Crystal; Space group; Case; Theory; Bulk elastic modulus [GPa]; experimental value
BaAuGa2; Cmcm; on the lattice of BaCuGa2; PET-OMAD-S (machine-learned potential); 71; -
trigonal Sc2PdNi3Al2; P3m1; -; PET-OMat-S (machine-learned potential); 118; -
rhombohedral magnesium telluride; R-3m; -; r2SCAN+D3(BJ); 21; -
orthorhombic ordered Cd0.5Mg0.5O; Cmc21; -; PBEsol; 121; -
K2PbAs2; Ibam; -; PBEsol; 19; -
triclinic C16H22Se8; P-1; -; r2SCAN+D3(BJ); 8; -
cubic TaVW2; Fm-3m; -; PET-MAD-S 1.6 (machine-learned potential); 207; -
CsKWBr6; F-43m; -; PET-OMat-S (machine-learned potential); 9; -
hexagonal ordered ScAs0.5Sb0.5; P63/mmc; -; r2SCAN; 80; -
tetragonal Y2OsPt3Si4; P-4m2; -; PBEsol; 182; -
tetragonal Fe2CoPt2Ni; P4mm; -; EAM (force field); 187; -
CsCl-type RhMn; -; -; SevenNet-l3i5 (machine-learned potential); 189; -
gray tin (tin); -; -; r2SCAN; 38; bulk modulus 43 GPa (diamond cubic (alpha))
tetragonal Ti5TaSb2; P-4m2; -; MACE-MPA-0 (machine-learned potential); 146; -
CrMoPt6; P-6m2; -; MACE-MPA-0 (machine-learned potential); 240; -
hexagonal KYO2; P63/mmc; under an applied pressure of 10 GPa; PET-MAD-S 1.6 (machine-learned potential); 120; -
YScCSe; P63mc; -; r2SCAN; 112; -
B2 uranium arsenide; -; -; PBEsol; 112; bulk modulus 121.6 GPa (8-coordinate, high-pressure phase)
tetragonal Ta2FeCu; P4/mmm; -; PBEsol; 220; -
cubic LiCu3; Pm-3m; at the lattice parameters of AuCu3; PBEsol; 59; -
monoclinic ZnAl2SnN4; Pm; -; SOGGA11; 172; -
cubic CuSnSb; F-43m; -; PET-OMAD-S (machine-learned potential); 72; -
tetragonal Ti5Zn2Al; I4/mmm; -; PBEsol; 120; -
Ga3PBiSb; P3m1; -; PET-OMat-S (machine-learned potential); 46; -